First-principles data

formula  symmetry  system  observed  method  remark  V/N [Å³/atom]
magnesium yttrium nitride Mg2Y6N  Fm-3m  -  -  PET-MAD-S 1.6 (machine-learned potential)  -  26.5
MoO3-II  P21/m  -1.5% uniaxial strain along [100]  unstrained MoO3 (Pnma): volume 12.69 Å³/atom (diffraction)  r²SCAN+rVV10  -  12.2
Co4PtFe  Pmm2  -  -  BEEF-vdW  -  12.1
GeCl2F3I  Cmce  -  -  HSE06+D3  doubtful: it relaxed to a cell whose proportions differ from the given one's by over 8%  24.7
NbS  P-6m2  +2.25% biaxial strain in the (0001) plane  unstrained NbS (P-6m2): volume 15.55 Å³/atom (diffraction)  optB88-vdW  -  16.4
Sc4PAsBi2  P2/m  -  -  MACE-MPA-0 (machine-learned potential)  -  23.1
In2CF2  R-3m  -  -  SevenNet-l3i5+D3(BJ) (machine-learned potential)  -  14.4
niobium gallium carbide Nb4GaC2  R-3m  uniaxial strain ε = -1% along [11-20]  -  PBEsol  -  14.0
Ti-Sn compound Ti2Sn  P63/mmc  under biaxial strain of -1.2% in the (10-10) plane  unstrained Ti2Sn (P63/mmc): volume 17.81 Å³/atom (diffraction)  PET-OMat-S (machine-learned potential)  -  18.1
sodium silver tantalum nitride NaAgTa2N4  P1  -  -  CHGNet 0.3.0 (machine-learned potential)  -  15.9
hafnium titanium copper silicide HfTi2Cu4Si4  Imm2  under biaxial strain of +0.5% in the (010) plane  -  PBEsol  -  13.8
Sn2SeTe  Cm  uniaxial strain ε = +0.5% along [100]  -  rev-vdW-DF2  -  30.1
CS2  Pnma  P = 0.5 GPa  -  HSE06+D3  -  26.9
cobalt platinum nickel silicide CoPtNi2Si4  Pm  uniaxial strain ε = -1% along [100]  -  r2SCAN  -  12.6
LaYbH2O4  Pm  under biaxial strain of -0.8% in the (100) plane  -  r²SCAN+rVV10  -  11.5
HgCN2  P21/c  P = 8 GPa  HgCN2 (P21/c) at ambient pressure: volume 15.25 Å³/atom (diffraction)  r²SCAN+rVV10  -  12.8